Calculated properties

- Ga1 Rh1 U1 [No. 189]: r²SCAN net spin moment 0.7 μB/atom; vs experimental value: saturation moment per atom 0.39 μB (1.8 K, spontaneous magnetisation along c)
- Ge1 Mn2 Ru4 Si1 [No. 123]: r²SCAN net spin moment 0.8 μB/atom
- W3VSe3Te5 [P3m1]: r²SCAN+rVV10 net spin moment 0.1 μB/atom
- In3 Mo2 O12 W1 [No. 12]: LDA net spin moment 0.1 μB/atom
- MnFeSe2 [P-4m2], +3% uniaxial strain along [001]: r²SCAN+rVV10 net spin moment 1.0 μB/atom
- La1 O6 Ru1 Sr2 [No. 123]: r²SCAN net spin moment 0.3 μB/atom
- Cr2 N5 Nb2 V1 [No. 1], P1 order: HSE (remark: doubtful: the cells may be in different spin or electronic states, so their differences needn't come from the stated change) net spin moment 0.5 μB/atom
- Fe2 Mo1 [No. 194]: LDA net spin moment 0.4 μB/atom
- S2 Sm1 [No. 14]: rVV10 net spin moment 1.7 μB/atom
- O8 Rh1 S1 Se1 [No. 8]: LDA net spin moment 0.1 μB/atom
- Co3AgAl4 [P3m1], on the lattice of Co3CuAl4: r²SCAN+rVV10 net spin moment 0.6 μB/atom
- Fe1 H1 Sn1 [No. 51]: rVV10 net spin moment 0.3 μB/atom